Calculated properties

MgMn2NbO6 (space group P1)
functional: DFT (r2SCAN)
transverse speed of sound in a polycrystal: 3.678 km/s
elastic Debye temperature: 552.3 K

Nb₄O₅ (space group P4₂/nmc), +1.2% biaxial strain parallel to (100)
functional: DFT (PBEsol)
volume: 11.8 Å³ per atom
measured: unstrained Nb4O5 (P42/nmc): volume = 11.83 Å³/atom (diffraction)

SnGe₃Se₃Te (space group Pm)
functional: GLLB-SC
hole mass (harmonic mean over directions): 0.443 m_e

CaZn (space group Cmcm), +3.6% [100]/[010] shear strain
functional: DFT (LDA)
density of states within about 0.2 eV of the Fermi level: 0.827 states/eV per atom
energy relative to the unstrained cell: 1.787 meV/atom
shear stress: 0.650 GPa

Ta₂W₃N₅ (space group Amm2), -1% biaxial strain parallel to (001)
functional: DFT (PBEsol)
density of states within about 0.2 eV of the Fermi level: 0.358 states/eV per atom
energy relative to the unstrained cell: 5.537 meV/atom
mean in-plane stress, positive in tension: -8.618 GPa

Ru₅Pt₄Mn (space group P4/mmm)
functional: DFT (LDA)
remark: not the ground state; doubtful
density of states within about 0.2 eV of the Fermi level: 1.308 states/eV per atom

V₂RhPd (space group P4/mmm)
functional: SCAN
density of states within about 0.2 eV of the Fermi level: 0.884 states/eV per atom
mean Fermi velocity: 3.902 10⁵ m/s

Hg₂SiTe₄ (space group I-42m)
functional: DFT (PBEsol)
volume: 33.1 Å³ per atom

Rb₂LiMnH₆ (space group P-3m1)
functional: DFT (LDA)
volume: 13.5 Å³ per atom

YRhC (space group P4₂/mmc), lattice parameters set to YCoC values
functional: DFT (r2SCAN)
elastic constant C33: 174.3 GPa
elastic constant C44: 50.31 GPa
Poisson's ratio (Hill average): 0.351
longitudinal speed of sound in a polycrystal: 6.249 km/s
transverse speed of sound in a polycrystal: 2.994 km/s
elastic Debye temperature: 404.5 K

CdH2F4 (space group Fddd)
functional: EV93
remark: doubtful
hole mass (harmonic mean over directions): 6.336 m_e

Cu₂Al₃ (space group P-3m1), +0.8% biaxial strain parallel to (10-10)
functional: hybrid DFT (HSE06)
computed band gap: 0.00 eV

MgYCu₂ (space group P6₃/mmc)
functional: DFT (PBEsol)
volume: 18.1 Å³ per atom

Pb₂MnZnO₂SeS (space group P3m1)
functional: MACE-MPA-0 (machine-learned potential)
elastic constant C44: 6.46 GPa
Poisson's ratio (Hill average): 0.387
longitudinal speed of sound in a polycrystal: 2.860 km/s
transverse speed of sound in a polycrystal: 1.228 km/s
elastic Debye temperature: 148.4 K

Si (silicon) (space group C2/m), under biaxial strain of +3.6% in the (010) plane, other dimensions fixed
functional: hybrid DFT (HSE06)
lowest optical phonon at the zone centre (negative if imaginary): 118.5 cm⁻¹

K₅H₄Br (space group R-3m)
functional: vdW-DF3-opt2
energy of formation: -0.61 eV per atom

Fe3Ge (space group Pm-3m), +2% uniaxial strain along [001]
functional: SCAN+rVV10
density of states within about 0.2 eV of the Fermi level: 0.428 states/eV per atom
mean Fermi velocity: 4.959 10⁵ m/s
spin polarisation near the Fermi level: 10.66 %
largest spin moment on one atom: 2.639 μB
energy relative to the unstrained cell: 2.754 meV/atom
uniaxial stress, positive in tension: 3.470 GPa
measured: unstrained Fe3Ge (Pm-3m): ordered moment = 2.2 μB (for Fe, magnetization and Mossbauer spectroscopy)

MnFe14Al (space group Cmmm)
functional: optPBE-vdW
density of states within about 0.4 eV of the Fermi level: 1.066 states/eV per atom
spin polarisation near the Fermi level: 24.63 %
largest spin moment on one atom: 2.168 μB

Mg₂CdZnTe₄ (space group Cm)
functional: TPSSh
computed band gap: 2.20 eV

MoGe₂ (molybdenum digermanide) (space group Pnma)
functional: r²SCAN+D3(BJ)
volume: 15.5 Å³ per atom
measured: volume = 15.65 Å³/atom (diffraction)

In5Sb3As2 (space group C2)
functional: DFT (r2SCAN)
density: 5.583 g/cm³
mean distance to the nearest neighbour: 2.709 Å
lattice constant a: 14.23 Å
lattice constant b: 6.381 Å
lattice constant c: 10.07 Å
β of the conventional cell: 134.9 °

Li₂Si₃O₇ (lithium trisilicate) (space group Pbcm), uniaxial strain ∥ [100]: -1.6%
functional: r²SCAN+rVV10
volume: 11.7 Å³ per atom
measured: unstrained Li2Si3O7 (Pbcm): volume = 11.95 Å³/atom (298 K, diffraction)

Al₂SiO₅ (space group Cmcm), lattice parameters set to Al₂TiO₅ values
functional: DFT (PBEsol)
computed band gap: 4.54 eV
measured: unstrained Al2SiO5 (Pnma): band gap = 9.1 eV (single crystal, XPS valence edge plus core-level electron energy loss onset)

CaMgCo4 (space group F-43m)
functional: DFT (PBEsol)
lattice constant a: 6.930 Å
density: 5.990 g/cm³
mean distance to the nearest neighbour: 2.582 Å
shortest distance from Mg to its first shell of neighbours: 2.872 Å
longest distance from Mg to its first shell of neighbours: 3.001 Å